Formula & Space group & Case & Functional & Volume [Å³ per atom] & experimental value \\
\hline
RbLu₂F₇ & #227 & - & PBE & 16.5 & - \\
Pb₂AuI₇ & #2 & - & r2SCAN+rVV10 & 38.4 & - \\
BeCl₂ & #217 & - & r2SCAN0 & 25.9 & BeCl2 (Ibam): volume = 22.58 Å³/atom (diffraction) \\
WSi₂N₄ & #194 & - & r2SCAN+rVV10 & 10.2 & - \\
Sr₂FeRuO₆ & #123 & - & r2SCAN+U & 12.2 & - \\
Lu2Pt2Sn & P42/mnm & - & PBE & 21.3 & - \\
MnPdF₆ & #148 & - & PBE & 13.4 & - \\
Cs₆NaSbTe & #174 & - & PBE & 61.7 & - \\
SnI₂ & #62 & - & r2SCAN+rVV10 & 39.8 & - \\
Y₂Pt₃Si₂ & #55 & - & r2SCAN & 17.7 & - \\
CuS2 & Pnnm & - & r2SCAN+rVV10 & 16.1 & CuS2 (P21): volume = 15.50 Å³/atom (293 K, diffraction) \\
TiTaCo₄Al₂ & #166 & - & r2SCAN & 12.6 & - \\
K₂MnCl₅ & #123 & - & r2SCANh & 28.9 & - \\
Ca3InSb3 & Pnma & - & r2SCAN & 31.0 & - \\
La2Lu3P4 & R-3m & - & PBE & 25.2 & - \\
PbFCl-type SrClF & - & - & PBE0 & 20.0 & volume = 19.74 Å³/atom (diffraction) \\
PdSi₂Se₅ & #38 & - & optB86b-vdW & 25.4 & - \\
BaSr2Cl6 & Immm & - & r2SCAN+rVV10 & 29.4 & - \\
CaLa₂FeO₆ & #12 & - & r2SCAN+U & 13.4 & - \\
AuCd-type MoPt & - & - & r2SCAN & 15.1 & - \\
Bi₂Ta₃Te₅ & #217 & - & r2SCAN+rVV10 & 24.5 & - \\
TlCu₃S₂ & #164 & no spin & PBE & 24.5 & - \\
NaCdF₃ & #163 & - & r2SCAN & 14.8 & - \\
Na₂CuBe₃P₃ & #63 & - & r2SCAN+rVV10 & 16.3 & - \\